Calculated properties

YScN2 (space group P4/mmm, no. 123) | PET-OMat-S (machine-learned potential) (remark: without LO-TO splitting) | ω_max(Γ) 508 cm-1
ordered In0.75Ga0.25Bi (space group Pmm2, no. 25), +2.4% equibiaxial strain in (100), other strain components zero | PBEsol | density of states N(E) averaged over approximately E_F ± 0.2 eV 0.302 states/eV per atom | strain-induced change in total energy 8.266 meV per atom | average in-plane stress (tensile positive) 1.872 GPa
ScAl2 (space group Fd-3m, no. 227), at the lattice parameters of DyAl2 | CHGNet 0.3.0 (machine-learned potential) | B_0 46 GPa
ordered NiGe0.5Si0.5 (space group Pmn2_1, no. 31), (010) plane strained biaxially by -2% | vdW-DF-C09 | average volume per atom 12.5 Å³/atom
potassium fluoride (KF) (space group Fm-3m, no. 225), (111) plane strained biaxially by +2.4% | PBE | strain-induced change in total energy 2.830 meV per atom | average in-plane stress (tensile positive) 1.124 GPa
GaAl6As6P (space group R3m, no. 160) | PBE | average electron effective mass 0.11 m₀
InAlSe3 (space group P63/mmc) | PBE | formation energy per atom -0.56 eV per atom
Y3GaN4 (space group R-3m) | PBEsol | c33 331.9 GPa | c44 81.24 GPa | Hill-averaged Poisson ratio 0.320 | v_L (polycrystal) 6.612 km/s | aggregate shear-wave velocity V_S 3.402 km/s | θ_D from elastic constants 481.8 K
Ta5W3 (space group Im-3m, no. 229) | PET-OMat-S (machine-learned potential) | average volume per atom 17.4 Å³/atom
rock-salt NbC (space group Fm-3m) | LDA | density of states N(E) averaged over approximately E_F ± 0.2 eV 0.372 states/eV per atom | average Fermi velocity 8.000 10⁵ m/s
ordered Sn0.5Ge0.5 (space group R3m, no. 160) | PBE+D3(BJ) | density of states N(E) averaged over approximately E_F ± 0.2 eV 0.152 states/eV per atom
BaLa2ZrO6 (space group P2_1/c, no. 14), -3% uniaxial deformation along [010] | PBEsol | calculated E_gap 2.35 eV
PtSn4 (space group Ccce, no. 68), (001) plane strained biaxially by -1.5% | LDA | density of states N(E) averaged over approximately E_F ± 0.2 eV 0.283 states/eV per atom | strain-induced change in total energy 4.962 meV per atom | average in-plane stress (tensile positive) -2.518 GPa
ordered MnS0.5Se0.5 (space group P4mm, no. 99) | PBE+D3(BJ) | average volume per atom 17.0 Å³/atom
Pb3S2Se (space group P-3m1, no. 164) | PBE (remark: without LO-TO splitting) | ω_max(Γ) 223 cm-1
vacancy-ordered double perovskite Cs2PtCl6 (space group Fm-3m) | PBEsol (remark: without LO-TO splitting) | ω_max(Γ) 333 cm-1 [experimental value: highest zone-centre phonon = 338.9 cm⁻¹ (low-temperature Raman)]